Computed values

compound & symmetry & case & observed & method & remark & net moment [μB/atom] \\
\hline
RbCoF6 & R-3m & fixed RbIrF6 cell & - & DFT-HSE06 & - & 0.25 \\
Fe2CoGe & P4/mmm & +0.5% biaxial strain parallel to (100) & unstrained Fe2CoGe (F-43m): saturation moment per atom = 1.35 μB (polycrystal, 5 K, SQUID magnetometry at 5 T) & optB88-vdW & - & 1.32 \\
CrRh2Sn & I4/mmm & uniaxially strained by -1% along [110] & - & HSE03 & - & 0.00 \\
PtRh4Au4 & I4/mmm & - & - & DFT-HSE06 & - & 0.65 \\
La2Co3Ni & R-3m & - & - & WC & - & 0.23 \\
PrIrSi & P4/nmm & - & - & DFT-PBEsol & - & 0.74 \\
Cu2Co2PtNi & P4/mmm & +1% biaxial strain parallel to (001) & - & AM05 & - & 0.66 \\
Co2Ni3Ag & P4/mmm & -1.5% biaxial strain in the (001) plane & - & DFT-r2SCAN & - & 0.99 \\
L12 FePt3 & Pm-3m & - & Fe0.25Pt0.75 (alloy, Fm-3m): saturation moment per atom = 0.94 μB (4.2 K, magnetization) & AM05 & not the ground state & 1.08 \\
HfVSi2O7 & C2 & - & - & DFT-PBEsol & - & 0.27 \\
monoclinic wolframite-type CuWO4 & P2/c & +3% biaxial strain parallel to (010) & - & DFT (LDA) & not the ground state & 0.14 \\
MgNiO2 & I41/amd & - & - & DFT (LDA) & not the ground state & 0.24 \\
Sc2Fe3Ir & R-3m & - & - & DFT-HSE06 & - & 1.20 \\
MnCu & P4/mmm & - & - & LDA+SOC & - & 0.00 \\
TiPtAu2 & P4/mmm & - & - & LAK & doubtful: it relaxed to a cell whose proportions differ from the given one's by over 8% & 0.44 \\
HfFe5 & F-43m & pressurized to 5 GPa & - & DFT (LDA) & - & 1.39 \\
Ti2CrN & P-3m1 & - & - & DFT-r2SCAN & - & 0.00 \\
kutnohorite CaMnC2O6 & - & - & - & DFT-r2SCAN & - & 0.50 \\
MnFe2Ni & I4/mmm & -1% biaxial strain in the (001) plane & - & HSE12s & doubtful: it relaxed to a cell whose proportions differ from the given one's by over 8% & 2.89 \\
Co3CuN & Pm-3m & - & - & DFT-PBEsol & - & 0.78 \\
SrGdO4 & Cm & fixed SrLaO4 cell & - & LDA+U & doubtful: the cells may be in different spin or electronic states, so their differences needn't come from the stated change & 1.00 \\
Cu2Sb-type MnAlGe & P4/nmm & - & saturation moment per atom = 0.567 μB (Cu2Sb type, spontaneous moment) & DFT (LDA) & - & 0.65 \\
Ti3AuN & Pm-3m & +3% biaxial strain in the (001) plane, other dimensions held & - & DFT-r2SCAN & - & 0.22 \\
NiCu & Pm-3m & - & - & DFT-r2SCAN & - & 0.13 \\